DFT results

ordered ZnTe0.5S0.5 (space group Pna21) by r²SCAN+rVV10 -> ρ 5.15 g/cm^3, signed distance to the hull of all other phases (positive above) 36 meV per atom, cohesive energy E_c 2.95 eV atom⁻¹
YFe3 (space group R-3m) by DFT (r2SCAN) -> largest atom-resolved magnetic moment 2.69 μ_B, volume magnetization μ_0M 1.20 T, absolute spin polarisation at the Fermi level 47 %, min(E_non-FM) − E_FM 92 meV per magnetic atom; vs experiment: ordered moment = 1.77 μB (polycrystal, for Fe, 2 K, mean over Fe sites), saturation moment per atom = 1.25 μB
(10-1)-oriented O2Sr surface (space group C2/c) by DFT (r2SCAN) -> E_vac − E_VBM 4.8 eV
As2Ru3 (space group Pm) by r²SCAN+rVV10 -> magnetization M 0.0 Bohr magnetons per atom
InSi6 (space group Cmcm) by DFT (r2SCAN) -> formation enthalpy 0.2 eV atom⁻¹
KSrTiRuO6 (space group Pmmm), (101) surface by DFT (r2SCAN) -> specific surface energy 1.1 J m-2
FeMnRu4SbSn (space group P4/mmm) by DFT (r2SCAN) -> formation enthalpy -0.2 eV atom⁻¹
NiO6W2 (space group Fm-3m) by r²SCAN+U -> ρ 7.72 g/cm^3, signed distance to the hull of all other phases (positive above) 293 meV per atom, total DOS at the Fermi energy 0.17 per eV per atom
Al6Fe3MoSi2 (space group C222) by DFT (r2SCAN) -> magnetization M 0.0 Bohr magnetons per atom
BaO5Pt2 (space group Fmmm) by DFT (r2SCAN) -> volume per atom 15 Å³ per atom
Ga2LaO6Y (space group C2/c) by r²SCAN+rVV10 -> magnetization M 0.0 Bohr magnetons per atom
(100)-oriented CoGaMn2 surface (space group P42/mnm) by DFT (r2SCAN) -> specific surface energy 1.8 J m-2
Fe2Nb4O13 (space group C2/m) by DFT (r2SCAN) -> magnetization M 0.0 Bohr magnetons per atom
delafossite YCuO2 (space group R-3m) by the learned potential PET-MAD, at its own relaxed structure and not DFT's -> volume V after geometry optimisation with a machine-learned force field 15.30 Å³ per atom, ML-potential energy of formation for structures optimised with the same potential -2.602 eV atom⁻¹, ΔE_MLIP vs. competing phases (all phases MLIP-relaxed) 18 meV per atom
Er3Ni4Ge4 (space group Immm) by DFT (r2SCAN) -> ρ 9.56 g/cm^3, signed distance to the hull of all other phases (positive above) 10 meV per atom, total DOS at the Fermi energy 0.52 per eV per atom
Th5Pt4Cd (space group P4/m) by DFT (r2SCAN) -> B_0 115 GPa
Fe2MgNiSc4 (space group R3m) by DFT (r2SCAN) -> formation enthalpy -0.1 eV atom⁻¹
Bi36FeRh11 (space group P-3) by r²SCAN+rVV10 -> volume per atom 28 Å³ per atom
Zr2AlSb2 (space group P1) by r²SCAN+rVV10 -> volume per atom 22 Å³ per atom
(001)-oriented Mn6NbV3 surface (space group P4/mmm) by DFT (r2SCAN) -> specific surface energy 2.1 J m-2
Ti3V10O16 (space group R-3m) by r²SCANh -> largest atom-resolved magnetic moment 2.14 μ_B, volume magnetization μ_0M 0.00 T
BaMg2N4Sc2 (space group P4/m) by DFT (r2SCAN) -> ρ 4.12 g/cm^3, cohesive energy E_c 5.02 eV atom⁻¹
Mg3NiO20Ru3SbU2 (space group Cmm2) by DFT (r2SCAN) -> energy gain of the lowest magnetic state found (collinear or noncollinear) over the trial's own order 0.6 meV per magnetic atom, stabilisation energy of non-collinear magnetic order at fixed crystal structure 0.0 meV per magnetic atom, energy gain of noncollinear order over the lowest collinear state 0.6 meV per magnetic atom, energy lowering from the most stable planar or collinear to a non-coplanar spin structure 0.0 meV per magnetic atom
Sn2V2Zn (space group I4/mmm) by DFT (r2SCAN) -> volume per atom 18 Å³ per atom